| Compound | Space group | Case | Functional | Result | measured |
|---|---|---|---|---|---|
| Heusler FeNi2Si | Fm-3m | - | PBE | density 7.412 g/cc; average nearest-neighbor distance 2.447 angstrom; length of lattice vector a 5.651 angstrom; mean bond length between the Ni site and its 8 nearest neighbours 2.447 angstrom | a = 5.563 Å (X-ray diffraction) |
| ordered In0.75Ga0.25Se | Cmmm | +3% [001] uniaxial strain | r²SCAN | calculated bandgap 0.0 eV | - |